Compound, Symmetry, Case, expt., Theory, Remark, Highest-frequency Γ mode without LO–TO splitting [cm⁻¹]
YInN2, P4/mmm, -, -, DFT (PBEsol), without LO-TO splitting, 463
diamond cubic Si, Fd-3m, -, highest zone-centre phonon = 520 cm⁻¹ (Raman scattering), DFT (PBE), without LO-TO splitting, 502
H2HgSiO4, Pmc21, -, -, MACE-MPA-0 (machine-learned potential), without LO-TO splitting, 3156
NiVSi, F-43m, -, -, MACE-MPA-0 (machine-learned potential), without LO-TO splitting, 309
ScLaO3, I4/mcm, -, -, SevenNet-0+D3(BJ) (machine-learned potential), without LO-TO splitting, 722
AlTiGd2O6, P4/mmm, -, -, SevenNet-l3i5 (machine-learned potential), without LO-TO splitting, 781
TiSe2, -, sheet, -, RPBE, without LO-TO splitting, 290
L10 CuAu, P4/mmm, -, -, EAM (force field), without LO-TO splitting, 196
ordered Ta0.5Nb0.5O2, Cmmm, -, -, CHGNet 0.3.0 (machine-learned potential), without LO-TO splitting, 474
wurtzite InN, P63mc, -, "InN (F-43m): highest zone-centre phonon = 457 cm⁻¹ (film, Raman scattering)", DFT (PBE), without LO-TO splitting, 545
B2NP, P3m1, "ε_[0001] = +1%, uniaxial", -, PET-OMat-S (machine-learned potential), without LO-TO splitting, 920
NiPdTi2Si4, Pm, -, -, PET-OMat-S (machine-learned potential), without LO-TO splitting, 364